PuSi3 [P4/mmm] by r2SCAN -> volume 16.3 A^3/atom
TiB [Pnma], -2.4% biaxial strain in the (010) plane by CHGNet 0.3.0 (machine-learned potential) -> strain energy 8.335 meV per atom, ⟨σ∥⟩ (tension positive) -5.046 GPa
L12 TiCo3, +2.4% uniaxial strain parallel to [111] by PBEsol+SOC -> magnetic moment 0.66 μB per atom
AlB2-type zirconium diboride, +2% uniaxial strain parallel to [0001] by MS-PBEl -> volume 10.4 A^3/atom [expt.: unstrained ZrB2 (P6/mmm): volume = 10.18 Å³/atom (diffraction)]
Ba2VInAl2S8 [P-42m, #111] by r2SCAN+rVV10 -> E_form -1.61 eV atom⁻¹
YMnPdGe2 [I-4m2, #119] by PET-OMat-S (machine-learned potential) (remark: without LO-TO splitting) -> top zone-centre optical mode 247 1/cm
HoCsSe2 [R-3m, #166] by AM05+U (remark: doubtful: the run may have ended in a false, metastable or unconverged electronic or spin state) -> magnetic moment 0.97 μB per atom
Eu4Sb2O [I4/mmm, #139], +2.4% biaxial strain parallel to (001), zero out-of-plane strain by SevenNet-l3i5 (machine-learned potential) -> strain energy 10.84 meV per atom, ⟨σ∥⟩ (tension positive) 2.358 GPa
Ti3NbAl8 [Cm, #8] by PBEsol -> D(E) averaged from about 0.4 eV below to about 0.4 eV above EF 0.449 states/eV per atom
Na2TaNbO6 [R3, #146] by RS-DDH -> theoretical direct gap Eg,dir 4.718 eV
Pd3Ga [P63/mmc], on the lattice of Pd3Al by HISS -> theoretical band gap Eg 0.00 eV
La2GaAl4Si [Amm2, #38] by HSE06 -> theoretical band gap Eg 0.00 eV
Ni8As2P [C2/m] by HISS -> volume 11.1 A^3/atom
Sr2Pd2GeSi [P4mm] by PBEsol -> 589 nm reflectivity 56.54 %, refractive index at 589 nm 1.556, imaginary part of the refractive index at 589 nm 2.791, refractive index at 193 nm 1.460, imaginary part of the refractive index at 193 nm 1.486
LaLuN2 [P4/mmm, #123] by PET-OMat-S (machine-learned potential) -> volume 16.2 A^3/atom
chalcopyrite copper gallium sulfide [I-42d, #122], +0.75% uniaxial strain parallel to [100] by HSE06 -> volume 19.0 A^3/atom [expt.: unstrained CuGaS2 (I-42d): volume = 18.75 Å³/atom (diffraction)]
CaCoIn [Pnma, #62], under 1 GPa by HSE06 -> theoretical band gap Eg 0.00 eV
Cr2GaC MAX phase [P63/mmc], +1% uniaxial strain along [0001] by TM -> volume 10.8 A^3/atom
La2STeH2 [P-3m1, #164] by PBEsol -> theoretical direct gap Eg,dir 1.643 eV
ZrAu7 [Fm-3m, #225] by PBEsol (remark: without LO-TO splitting) -> top zone-centre optical mode 159 1/cm
Fe2Rh5Pd [I4/mmm, #139] by r2SCAN -> magnetic moment 0.00 μB per atom
ZrFe2In [P4/mmm] by MACE-MPA-0 (machine-learned potential) -> lowest q = 0 optical phonon frequency ν_opt (minus sign if imaginary) 114.1 1/cm
TiWN2 [P3m1], -0.8% uniaxial strain along [1-100] by LAK -> theoretical band gap Eg 0.00 eV
SrCaIr2In8 [Pmm2, #25] by r2SCAN -> unit cell dimension a 4.322 Å, b-axis length 8.699 Å, cell parameter along the c axis 7.583 Å, density 8.332 g cm⁻³, nearest-neighbor distance averaged over all atoms 2.820 Å